Computed values

According to PBEsol, NaLaHf2O6 (space group Imm2, No. 44) (remark: doubtful) has a direction-averaged hole mass m_h (harmonic mean) of 1.671 m_e.
At the MACE-MPA-0 (machine-learned potential) level, MnCoP (space group P-62m) shows an atomic volume of 11.2 Å3/atom. Experiment gives MnCoP (Pnma) a volume of 11.63 Å³/atom (diffraction).
At the PBE level, a neutral missing Hf atom in AlB2-type hafnium diboride (simulation box of 24 atoms) shows a density of electronic states g(E) within roughly 0.4 eV on either side of the Fermi level of 0.166 states/eV per atom.
At the PBEsol level, the (110) surface of Ge2Sb2Te5 (GST-225) (space group P-1, No. 2) (film thickness 10.1 Å) shows an average distance from each atom to its closest neighbor of 2.798 Å, a slab thickness between the outermost nuclei of 9.104 Å and a minimum nearest-neighbour distance of 2.715 Å.
At the MACE-MPA-0 (machine-learned potential) level, CsRbY2Cd2N4 (space group P222, No. 16) shows an atomic volume of 25.7 Å3/atom.
At the r2SCAN level, Ga3NAs2(100) (space group Imm2, No. 44) (film thickness 3.8 Å) shows an electron affinity χ of 3.50 eV.
At the PBE+D3(BJ) level, a two-dimensional crystal of NbW2S4Se2 (space group Cm, No. 8) (1L nanosheet) shows a cleavage energy E_cl of 0.62 J/m^2.
According to PBE, Al5In3P4As2Sb2 (space group Cm, No. 8) (remark: doubtful: it includes the strain energy of another functional's geometry) has an E_mix (ref. In4P2AsSb and Al4P2AsSb, both Pm) of 13.86 meV/atom.
According to HSE06@PBE, a two-dimensional crystal of WSSe (space group R3m, No. 160) (2L) has a calculated electronic band gap of 1.56 eV. Experimentally, WSSe (R3m) has an optical gap of 1.84 eV (film, 1 layer, photoluminescence band centre).
According to LDA, a neutral missing Nb atom (site 7 of 8) in Nb4CP3 (space group P3m1, No. 156) (simulation box of 48 atoms) has a density of electronic states g(E) within roughly 0.4 eV on either side of the Fermi level of 0.418 states/eV per atom.
According to PBE, MgCdSn2O6 (space group R3, No. 146) has a calculated widest DOS gap near the Fermi level E_F of 1.597 eV and a calculated energy gap between occupied and unoccupied states of 1.597 eV.
At the PET-MAD-S 1.6 (machine-learned potential) level, Hg2SSe (space group P63mc) shows a formation energy per atom of -0.23 eV/atom.